First-principles data

When orthorhombic MoSnO4F2 (Pmmm) is calculated with DFT (r2SCAN), the DOS near EF (about ±0.2 eV) is 0.229 states/eV per atom.
When tetragonal Fe2Sr2OS2F2 (I4/mmm) is calculated with revTPSS, the DOS near EF (about ±0.2 eV) is 0.323 states/eV per atom, the spin polarization P close to the Fermi level is -53.56 % and the maximum atom-resolved spin moment is 3.445 Bohr magnetons. Measurements on it find an ordered moment of 3.3 μB (for Fe, 12 K, neutron powder diffraction).
When W4Nb (I4/mmm) is calculated with SCAN, the DOS near EF (about ±0.2 eV) is 0.314 states/eV per atom.
We ran DFT (PBE) on ScTaV2Re2 (Imm2) and found that its DOS near EF (about ±0.2 eV) is 0.452 states/eV per atom.
We ran DFT (LDA) on hexagonal Au5Rb (P6/mmm) (using the BaAu5 cell parameters) and found that its DOS near EF (about ±0.2 eV) is 0.203 states/eV per atom.
When cubic PtV3 (Pm-3n) (using the V3Co cell parameters) is calculated with DFT (PBEsol), the DOS near EF (about ±0.2 eV) is 1.228 states/eV per atom.
We ran AM05 on cubic YS (Fm-3m) (using the YSe cell parameters) and found that its DOS near EF (about ±0.2 eV) is 0.518 states/eV per atom, its average electron speed at the Fermi level is 7.788 10⁵ m/s, its unscreened plasma energy averaged over polarisation directions is 6.236 eV and its direction-averaged resistivity scaling figure of merit (ρ0λ) is 10.78 10⁻¹⁶ Ω m².
When cubic VZr3C4 (Pm-3m) (biaxially strained by +2% in the (110) plane) is calculated with DFT (LDA), the DOS near EF (about ±0.2 eV) is 0.349 states/eV per atom, the strain energy is 15.76 meV/atom and the avg. in-plane stress (+ = tension) is 10.49 GPa.
We ran LAK on rhombohedral TaNbC2 (R-3m) and found that its DOS near EF (about ±0.2 eV) is 0.321 states/eV per atom and its average electron speed at the Fermi level is 7.782 10⁵ m/s.
We ran DFT (LDA) on SrAlGe (P-6m2) and found that its DOS near EF (about ±0.2 eV) is 0.402 states/eV per atom and its average electron speed at the Fermi level is 5.963 10⁵ m/s.
We ran PBE+SOC on orthorhombic NiPtGe2 (Pmc2_1) and found that its DOS near EF (about ±0.2 eV) is 0.280 states/eV per atom.
We ran DFT (PBEsol) on Ti3PtSi4 (Pm) (-3% uniaxial strain along [001]) and found that its DOS near EF (about ±0.2 eV) is 0.654 states/eV per atom, its strain energy is 4.313 meV/atom and its uniaxial stress σ (positive in tension) is -2.852 GPa.
We ran rev-vdW-DF2 on CrMnP2S6 (C2) (+1.5% biaxial strain in the (001) plane, other dimensions held) (remark: doubtful: the average over energy may be far from the value at the Fermi level itself, and can even change the other way) and found that its DOS near EF (about ±0.2 eV) is 0.235 states/eV per atom and its spin polarization P close to the Fermi level is -75.11 %.
When hexagonal SbIn2Bi3 (P-6m2) is calculated with PBE+D3 (remark: doubtful), the DOS near EF (about ±0.2 eV) is 0.610 states/eV per atom.
We ran rVV10 on FeSb2 (I4/mcm) (remark: not the ground state) and found that its DOS near EF (about ±0.2 eV) is 0.831 states/eV per atom, its spin polarization P close to the Fermi level is -41.51 % and its maximum atom-resolved spin moment is 2.373 Bohr magnetons.
We ran LAK on trigonal InAg3 (P-3m1) (under biaxial strain of +2.4% in the (0001) plane, other dimensions fixed) and found that its DOS near EF (about ±0.2 eV) is 0.301 states/eV per atom, its strain energy is 6.782 meV/atom and its avg. in-plane stress (+ = tension) is 2.660 GPa.